We ran r²SCAN+rVV10 on scheelite zirconium orthogermanate and found that its V/N is 10.4 Å^3/atom. In experiments on ZrGeO4 (I41/a), the volume is 10.41 Å³/atom (diffraction).